Simulation summary

We ran GGA-PBE on tetragonal Hf1 O6 Sr2 Zr1 (I4/m) and found that its volume is 14.1 Å³ per atom. We ran GGA-PBE on orthorhombic Pd1 Si1 U1 (Pnma) and found that its largest atomic moment is 1.81 μB, its magnetisation is 0.42 T, its size of the spin polarisation at Fermi level is 89 % and its lead of parallel spins over the best other order is 5 meV per magnetic atom. Measurements on it find an ordered moment of 1.4 μB (for U, at 3.5 K, by neutron diffraction, on a powder). We ran r²SCAN on monoclinic As1 Na1 O5 Tc1 (C2/c) and found that its largest atomic moment is 1.41 μB, its magnetisation is 0.00 T and its lead of parallel spins over the best other order is -256 meV per magnetic atom. We ran HSE06+D3 on tetragonal Ba3 Br2 O5 Sc2 (I4/mmm) and found that its formation energy is -3.24 eV per atom. We ran r²SCAN on orthorhombic Cd1 Cr1 In1 S4 (Imma) and found that its calculated band gap is 1.63 eV. When CaB2O4 (P21/c) is calculated with r²SCAN, the magnetic moment is 0.00 μB per atom. We ran GGA-PBE on cubic Fe5 Ir3 (Im-3m) and found that its largest atomic moment is 2.78 μB, its magnetisation is 0.00 T, its size of the spin polarisation at Fermi level is 0.0 % and its lead of parallel spins over the best other order is -5 meV per magnetic atom. When monoclinic I1 Ir1 Se1 (C2/m) is calculated with r2SCAN+D4, the formation energy is -0.24 eV per atom. When hexagonal Bi1 Ca1 K1 (P-62m) is calculated with r2SCAN+rVV10, the density is 4.33 g/cm³, the energy above competing phases is 97 meV/atom and the cohesive energy is 2.67 eV/atom. We ran r2SCAN+rVV10 on Tl3InCl6 (Fm-3m) and found that its volume is 31.8 Å³ per atom. We ran a learned potential, quasi-harmonic to first order, on a structure that the potential relaxed and DFT didn't on tetragonal As5 Ru7 Sc4 Si1 (I4mm) and found that its mean linear thermal expansion at 300 K by a learned potential is 8.4 10⁻⁶/K, its mean linear thermal expansion from 300 to 1000 K by a learned potential is 8.9 10⁻⁶/K, its mean Grüneisen parameter at 300 K by a learned potential is 1.86, its thermal pressure coefficient at 300 K by a learned potential is 4.62 MPa/K, its thermal expansion along a at 300 K by a learned potential is 8.3 10⁻⁶/K and its thermal expansion along b at 300 K by a learned potential is 8.3 10⁻⁶/K. We ran r²SCAN on Rb2PdF4 (P4/mmm) and found that its magnetic moment is 0.00 μB per atom. We ran r2SCAN+rVV10 on orthorhombic Ca1 Na2 Se2 (Pbcn) and found that its formation energy is -1.54 eV per atom. When LaVN2 (P4/mmm) is calculated with GGA-PBE, the formation energy is -1.14 eV per atom. When NaVO3 (P4mm) is calculated with r²SCAN, the density is 3.49 g/cm³, the energy above competing phases is 76 meV/atom and the cohesive energy is 5.28 eV/atom. Experimentally, NaVO3 (β, metamunirite, Pnma) has a density of 2.92 g/cm³ (calculated from unit cell, X-ray). We ran r²SCAN on orthorhombic Bi1 F6 In1 Li2 (C222_1) and found that its formation energy is -2.61 eV per atom.